First-principles data

orthorhombic indium aluminum nitride InAl$_{2}$N$_{3}$ (Cmc2$_{1}$); r2SCAN; rigidity modulus: 102 GPa; E: 258 GPa
tetragonal Sr$_{8}$Sb$_{4}$OF$_{2}$ (I4/mmm); DD-RSH-CAM with spin-orbit coupling; calculated band gap: 1.58 eV
rhombohedral magnesium cadmium iridium fluoride Mg$_{8}$CdIr$_{7}$F$_{48}$ (R$\bar{3}$); HSE06; calculated band gap: 0.00 eV
tetragonal niobium iron silicide Nb$_{4}$Fe$_{4}$Si$_{7}$ (I4/mmm), (100) face; r2SCAN; surface formation energy: 2.16 J/m2
triclinic silver zinc indium sulfide AgZn$_{3}$InS$_{5}$ (P1), (021) face; r2SCAN+rVV10 (remark: a learned potential puts a cut that couldn't be used 0.09 J/m² lower); electron affinity χ from a semilocal functional: 4.41 eV; ionization energy (IE) calculated with a semilocal XC functional: 6.14 eV
hexagonal Tb-Cd compound TbCd$_{3}$ (P6$_{3}$/mmc); r2SCAN; cell volume per atom: 23.2 Å³ per atom; vs expt.: volume = 23.12 Å³/atom (diffraction)
wurtz-stannite Cu$_{2}$HgSiS$_{4}$; r2SCAN; shallow-donor binding energy in the hydrogenic effective-mass approximation: 19.9 meV; effective Bohr radius of a hydrogenic donor: 29.3 Å; static permittivity ε$_{s}$ in the screened Coulomb potential of a point charge: 12.4
rhombohedral Ta-In compound Ta$_{4}$In (R$\bar{3}$m); r2SCAN; formation energy: 0.11 eV per atom